Within DFT (r2SCAN), K2HfF4BrCl in Cm is found to have a volume of 21.6 Å³ per atom. double perovskite La2FeCoO6 in R-3 was studied in r2SCAN+rVV10 (remark: doubtful), where its electron effective mass equals 1.04 electron masses. Mg2YNi2 in I4/mmm was studied in AM05, where its volume equals 17.9 Å³ per atom. Within HISS, AgCuAl2Se4 in I-42m is found to have a computed smallest direct gap of 2.316 eV, a hole mass (harmonic mean over directions) of 0.445 m_e, a shear modulus (Hill average) of 25.27 GPa, a Young's modulus (Hill average) of 67.22 GPa, an elastic constant C11 of 88.21 GPa and an elastic constant C12 of 59.51 GPa. Within DFT (LDA), CaZnOTe in P63mc is found to have a hole mass (harmonic mean over directions) of 0.288 m_e. PdCuZn in I4mm (on the lattice of PdAuZn) was studied in r2SCAN-L, where its density of states within about 0.2 eV of the Fermi level equals 0.361 states/eV per atom and its mean Fermi velocity equals 7.273 10⁵ m/s. Within hybrid DFT (HSE06), Rb2PdH6 in Fm-3m (+1.6% uniaxial strain along [110]) is found to have a computed smallest direct gap of 4.504 eV. Within hybrid DFT (HSE06), silver thiophosphate in Pmn21 (+1.5% biaxial strain in the (001) plane, other dimensions held) is found to have a computed band gap of 2.16 eV. Experimentally, unstrained Ag3PS4 (Pmn21) has an optical gap of 2.43 eV (at room temperature, by diffuse reflectance). Li2GeSe3 in Imm2 was studied in DFT (r2SCAN), where its electron effective mass equals 0.36 electron masses. ZnTeO4 in P2/c was studied in DFT (r2SCAN) (remark: doubtful), where its hole mass (harmonic mean over directions) equals 1.704 m_e. Within DFT-PBEsol, Ga3AlP4 in Cm is found to have a volume of 20.4 Å³ per atom. Hf2Mn3Fe in R-3m (+2% uniaxial strain along [0001]) was studied in hybrid DFT (HSE06), where its magnetic moment equals 1.83 μB per atom. Within OFR2, ReAgF6 in R-3 is found to have a density of states within about 0.2 eV of the Fermi level of 0.879 states/eV per atom, a spin polarisation near the Fermi level of 100 % and a largest spin moment on one atom of 1.661 μB. Within MACE-MPA-0 (machine-learned potential), Zr4AgGa in I422 is found to have a volume of 21.2 Å³ per atom. MgBeGe2As4 in I-4 was studied in TM, where its electron effective mass equals 0.21 electron masses. NbCoPb in F-43m was studied in PET-OMat-S (machine-learned potential), where its volume equals 18.6 Å³ per atom.